Computed values

When HfGeTe₄ (Cmc2₁, #36) is calculated with r2SCAN+D4, the formation energy is -0.53 eV atom⁻¹. We ran DFT-r2SCAN on RhIrTe₄ (Pmn2₁, #31) and found that its formation energy is -0.39 eV atom⁻¹. We ran DFT-r2SCAN on Ni₂MnSi (Fm3̄m, #225) and found that its shear modulus is 40 GPa and its E is 112 GPa. When Er(OH)3 (P63/m) is calculated with DFT-HSE06 (remark: 4f levels left out), the theoretical minimum direct energy gap is 5.61 eV. We ran DFT-r2SCAN on NiRh₃Al₃ (R3̄, #148) and found that its largest local moment is 0.66 Bohr magnetons, its magnetisation μ_0M is 0.00 T, its magnitude of the spin polarisation P at the Fermi energy is 0.0 % and its energy gain of the FM state over the most stable alternative spin configuration is -5 meV per magnetic atom. When BiSn2Se2I3 (P3m1) is calculated with r2SCAN+rVV10, the mean atomic volume is 34.8 A^3/atom. When OsB (P-6m2) is calculated with DFT-PBE, the ρ_calc is 15.98 g/cc, the ΔE vs. competing phases is -25 meV atom⁻¹, the atomisation energy per atom is 7.56 eV atom⁻¹ and the DOS at E_F is 0.28 per eV per atom. When TlRhTe₂ (R3̄m, #166) (non-spin-polarized) is calculated with DFT-r2SCAN, the shear modulus is 20 GPa and the E is 52 GPa. When lithium orthosilicate (R3m, #160) is calculated with DFT-HSE06, the total magnetic moment per atom is 0.00 μB/atom. When RuIr₂Zn (P6₃/mmc, #194) (non-spin-polarized) is calculated with DFT-PBE, the theoretical E_g is 0.00 eV. Measurements on RuB2 (Pmmn) find a volume of 8.97 Å³/atom (diffraction). We ran r2SCAN+rVV10 on ruthenium diboride (Pnma, #62) and found that its mean atomic volume is 8.7 A^3/atom. When Mg4Ni2PtO8 (C2/m) is calculated with r2SCAN+U, the ρ_calc is 5.93 g/cc. When Pb₃Mg₃HfO₆(SO₄)₂ (P321, #150) is calculated with DFT-r2SCAN, the ion-clamped dielectric constant (r²SCAN) is 3.34. We ran GW (G0W0@HSE06) on ordered Cs₀.₂₅Rb₀.₅K₀.₂₅S (Pmm2, #25) and found that its theoretical E_g is 4.20 eV. When KYSe₂ (P6₃/mmc, #194) is calculated with DFT-r2SCAN, the mean atomic volume is 29.1 A^3/atom. We ran DFT-r2SCAN on ordered Sr₀.₅Ca₀.₅HfO₃ (Pmc2₁, #26) and found that its ρ_calc is 7.31 g/cc, its ΔE vs. competing phases is 10 meV atom⁻¹ and its atomisation energy per atom is 7.01 eV atom⁻¹.